{"formula": "H3Hg2S2", "sg": "P1", "xc": "r2SCAN+rVV10", "V/N [Å³ per atom]": 20}
{"formula": "AgCl5GeTl2", "sg": "Cmc21", "xc": "r2SCAN+rVV10", "V/N [Å³ per atom]": 27}
{"formula": "Na2GaPuBr6", "sg": "R3", "xc": "r2SCAN+rVV10", "V/N [Å³ per atom]": 32}
{"formula": "GePd5Ti6", "sg": "Cmmm", "xc": "r2SCAN meta-GGA", "V/N [Å³ per atom]": 16}
{"formula": "sodium lanthanum titanate (NaLaTi2O6)", "sg": "Pmn21", "xc": "r2SCAN meta-GGA", "V/N [Å³ per atom]": 12}
{"formula": "manganese chromate (MnCrO4)", "sg": "P2/c", "xc": "r2SCAN+U", "V/N [Å³ per atom]": 9, "experiment": "MnCrO4 (Cmcm): volume = 12.84 Å³/atom (298 K, diffraction)"}
{"formula": "SrNiRhGe2", "sg": "I-4m2", "xc": "r2SCAN meta-GGA", "V/N [Å³ per atom]": 19}
{"formula": "Al2SiU", "sg": "P4/mmm", "xc": "r2SCAN meta-GGA", "V/N [Å³ per atom]": 18}
{"formula": "Nb5OPt3", "sg": "P63/mcm", "xc": "r2SCAN meta-GGA", "V/N [Å³ per atom]": 15}
{"formula": "CsLaSe4Si", "sg": "P21", "xc": "r2SCAN+rVV10", "V/N [Å³ per atom]": 31}
{"formula": "C12H15ClO3", "sg": "P21", "xc": "r2SCAN+rVV10", "V/N [Å³ per atom]": 8}
{"formula": "Sc3CO2", "sg": "Immm", "xc": "r2SCAN meta-GGA", "V/N [Å³ per atom]": 12}